First-principles data

Crystal	Symmetry	System	Method	Remark	Result	measured
ordered Ga₀.₄Al₀.₆As₀.₂Sb₀.₈	Cm, monoclinic	uniaxial strain ∥ [010]: +2%	PBEsol	-	hole mass (harmonic mean over directions) 0.101 m_e; energy relative to the unstrained cell 2.657 meV/atom; uniaxial stress, positive in tension 1.550 GPa	-
MgPbP₂ (magnesium lead phosphide)	I-42d, tetragonal	uniaxial strain ∥ [001]: +1.6%	HSE06	-	onset of strong absorption (10 per μm) 2.005 eV; reflectance at 589 nm 37.39 %; refractive index at 589 nm 4.012; extinction coefficient at 589 nm 0.714; refractive index at 193 nm 1.774; extinction coefficient at 193 nm 2.394	-
intermetallic HfCr₄In₃	P4/mmm, tetragonal	-	HSE06	doubtful: it relaxed to a cell whose proportions differ from the given one's by over 8%	volume 19 Å³/atom	-
ZrRhGa	P-62m	-	PBEsol	-	energy of formation -0.9 eV/atom	-
pyrite-type SiO2	Pa-3	-	r2SCAN	-	density 4.550 g/cm³; mean distance to the nearest neighbour 1.816 Å; lattice constant a 4.443 Å; mean distance from the Si site to its 6 nearest neighbours 1.816 Å	SiO2 (hexagonal quartz-like): density 2.65 g/cm³
Cd₂WNbN₄ (cadmium tungsten niobium nitride)	P-6m2, hexagonal	-	r2SCAN	-	volume 12 Å³/atom	-
ZnS (zinc sulphide)	P3m1, trigonal	+1% equibiaxial strain in (10-10)	Stillinger-Weber (force field)	-	volume 20 Å³/atom	unstrained ZnS (4-layer polytype, P63mc): volume 19.81 Å³/atom (diffraction)
pyrite-type ruthenium(IV) oxide	-	-	PBEsol	-	density of states within about 0.4 eV of the Fermi level 0.541 states/eV per atom; shear modulus (Hill average) 162.2 GPa; Young's modulus (Hill average) 415.2 GPa; elastic constant C11 505.5 GPa; elastic constant C12 219.0 GPa; elastic constant C44 176.2 GPa	C44 144 GPa (Brillouin scattering)
RhPdAs (rhodium palladium arsenide)	P-62m, hexagonal	uniaxial strain ∥ [0001]: -2%	r2SCAN	-	lattice constant a 6.494 Å; lattice constant c 3.648 Å; density 10.63 g/cm³; mean distance to the nearest neighbour 2.478 Å; shortest distance from As to its first shell of neighbours 2.418 Å; longest distance from As to its first shell of neighbours 2.702 Å	-
C₄H₁₄Br₂CoN₂O₆	P2₁/c, monoclinic	-	PBEsol	-	bulk modulus 13 GPa	-
MgAl2P2	P63/mmc	-	AM05	-	volume 19 Å³/atom	-
Ge₃STe₂	Cm, monoclinic	-	r²SCAN+rVV10	doubtful	hole mass (harmonic mean over directions) 0.213 m_e	-
ordered SnS₀.₂Se₀.₈	C2/m, monoclinic	under an applied pressure of 3 GPa	r2SCAN	-	volume 25 Å³/atom	-
Mn₂Ag₂AsS₆	C2/m, monoclinic	↑↓↑↓ spin stacking of (100) planes	PBEsol	-	volume 19 Å³/atom	-
Sc4AgGa2In	R-3m	at 12 GPa	r2SCAN	-	volume 18 Å³/atom	-
SrPtTeO₆	P312, trigonal	-	SevenNet-l3i5 (machine-learned potential)	without LO-TO splitting	top optical phonon 648 cm-1	-
SO2	P42/mbc	-	rev-vdW-DF2	-	volume 14 Å³/atom	SO2 (Aea2): volume 18.45 Å³/atom (143 K, diffraction)
Nb₃WCN₂	Imm2, orthorhombic	-	r2SCAN	-	lattice constant a 4.382 Å; lattice constant b 4.400 Å; lattice constant c 8.568 Å; density 10.10 g/cm³; mean distance to the nearest neighbour 2.150 Å	-
TiMnRh2	P4/mmm	-	PET-OMat-S (machine-learned potential)	not the ground state	lowest optical phonon at the zone centre (negative if imaginary) 133.1 cm⁻¹	-
TlMgBiI6	P312	-	TASK	-	hole mass (harmonic mean over directions) 1.613 m_e	-
HfO₃ (hafnium oxide)	Cmcm, orthorhombic	+1% equibiaxial strain in (010)	DD-RSH-CAM	-	calculated band gap 7.3 eV	-
intermetallic Pt₃CuNi₄	Pmm2, orthorhombic	-	AM05	doubtful: it includes the strain energy of another functional's geometry	energy of formation 0.0 eV/atom	-
intermetallic LaAuCu₂	R3m, rhombohedral	-	PBEsol	-	energy of formation -0.3 eV/atom	-
Fr2AsOF5	I4mm	at 4.5 GPa	r²SCAN+D3(BJ)	-	mean electron mass 0.69 m_e	-